First-principles data

According to sX-LDA, MgCd2HgTe4 in P3m1 has a calculated widest band gap in the vicinity of the Fermi level of 0.908 eV and a calculated ε(lowest unoccupied) − ε(highest occupied) of 0.908 eV.
According to DD-r²SCANH, Bi substituting for As in NaAg2AsO4 in I-42m (1 in 4) has a calculated widest band gap in the vicinity of the Fermi level of 2.593 eV and a calculated ε(lowest unoccupied) − ε(highest occupied) of 2.593 eV.
In experiments on Bi2O3 (phase not stated), the band gap is 2.8 eV (n-type electrode). According to N12, Si on the Bi site (3-fold site) in HP-bismuth trioxide (site fraction 1/16) (remark: doubtful: the moment doesn't fit the electron count, so bands are partly filled on this k-mesh) has a calculated widest band gap in the vicinity of the Fermi level of 1.807 eV and a calculated ε(lowest unoccupied) − ε(highest occupied) of 0.000 eV.
At the HISS level, a neutral Se monovacancy in Pb4SSe2Te in Cmmm (32-atom simulation cell) shows a calculated widest band gap in the vicinity of the Fermi level of 0.482 eV and a calculated ε(lowest unoccupied) − ε(highest occupied) of 0.482 eV.
At the M05 level, Cs on the Rb site in Rb2MnBr4 in I4/mmm (site fraction 1/8) shows a calculated widest band gap in the vicinity of the Fermi level of 5.635 eV, a calculated ε(lowest unoccupied) − ε(highest occupied) of 5.635 eV, a total spin moment ms of the cell of 0.000 Bohr magnetons and a highest spin moment of any atom of 4.556 Bohr magnetons.
As measured, In0.75Ga0.25P (P63mc) has a band gap of 1.6 eV (nanostructure, 10 K, photoluminescence assigned to band-to-band emission). At the RS-DDH level, As substituting for P (site 3 of 4) in In3GaP4 in Pm (1 in 16) shows a calculated widest band gap in the vicinity of the Fermi level of 1.217 eV and a calculated ε(lowest unoccupied) − ε(highest occupied) of 1.217 eV.
According to hybrid DFT (HSE06), a neutral Se-on-Hg antisite defect (site 4 of 5) in CdHg5SeTe5 in P1 (24-atom simulation cell) has a calculated widest band gap in the vicinity of the Fermi level of 0.512 eV and a calculated ε(lowest unoccupied) − ε(highest occupied) of 0.512 eV.
According to hybrid DFT (HSE06), AgRhF4 in P2_1/c has a calculated widest band gap in the vicinity of the Fermi level of 2.495 eV and a calculated ε(lowest unoccupied) − ε(highest occupied) of 2.495 eV.
At the DFT (LDA) level, GeTi3O8 in P2/m shows a calculated widest band gap in the vicinity of the Fermi level of 1.508 eV and a calculated ε(lowest unoccupied) − ε(highest occupied) of 1.508 eV.
According to r²SCAN+rVV10, Rb3NaBe2F8 in P-3m1 has a calculated widest band gap in the vicinity of the Fermi level of 7.670 eV and a calculated ε(lowest unoccupied) − ε(highest occupied) of 7.670 eV.
According to AM05, Zn4P6N12S in I-43m has a calculated widest band gap in the vicinity of the Fermi level of 4.349 eV and a calculated ε(lowest unoccupied) − ε(highest occupied) of 4.349 eV.
According to hybrid DFT (HSE06), K4NaAt5 in R-3m has a calculated widest band gap in the vicinity of the Fermi level of 3.725 eV and a calculated ε(lowest unoccupied) − ε(highest occupied) of 3.725 eV.
At the TASK level, Pb substituting for In in In2Al2AsSb3 in C2 (1 in 8) shows a calculated widest band gap in the vicinity of the Fermi level of 0.326 eV and a calculated ε(lowest unoccupied) − ε(highest occupied) of 0.000 eV.
At the M06 level, Sb on the P site (site 1 of 2) in Ga7P6As in R3 (site fraction 1/12) shows a calculated widest band gap in the vicinity of the Fermi level of 2.426 eV and a calculated ε(lowest unoccupied) − ε(highest occupied) of 2.426 eV.
At the hybrid DFT (HSE06) level, As on the Ge site in GeSi11 in C222 (site fraction 1/4) shows a calculated widest band gap in the vicinity of the Fermi level of 1.022 eV and a calculated ε(lowest unoccupied) − ε(highest occupied) of 0.000 eV.
According to DFT (r2SCAN), a neutral Al monovacancy (site 4 of 4) in InGa2Al4N7 in R3m (42-atom simulation cell) (remark: doubtful: the moment doesn't fit the electron count, so bands are partly filled on this k-mesh) has a calculated widest band gap in the vicinity of the Fermi level of 0.615 eV and a calculated ε(lowest unoccupied) − ε(highest occupied) of 0.000 eV.